How well do first-principles methods describe CsH3P2O7·H2O (P-1)?

### Volume
| source | value | notes |
|---|---|---|
| PET-OMat-S+D3(BJ) (machine-learned potential) | 12.18 Å³/atom | calculated |
| PBEsol | 12.19 Å³/atom | calculated |
| r2SCAN | 12.09 Å³/atom | calculated |
| measured | 12.22 Å³/atom | diffraction |